Calculated properties

ordered AlTe0.5Se0.5 (space group No. 160) / PBE+D3(BJ) (remark: without LO-TO splitting) / highest-frequency Γ mode without LO–TO splitting 447 cm^-1
willemite-II Si3N4 (space group I-43d) / DFT (PBE) (remark: doubtful: it includes the strain energy of another functional's geometry) / formation energy -0.99 eV per atom; vs measured: Si3N4 (phase not stated): formation enthalpy = -787.8 kJ/mol (298.15 K)
AuSbPF (space group No. 156) / LDA (VWN) / DOS within ~0.2 eV of EF 0.530 states/eV per atom / ⟨vF⟩ 5.062 10⁵ m/s
S (sulfur) (space group No. 152) / DFT (PBEsol) (remark: doubtful) / V/N 24.8 Å³ per atom; vs measured: S (Fddd): volume = 25.76 Å³/atom (298 K, diffraction)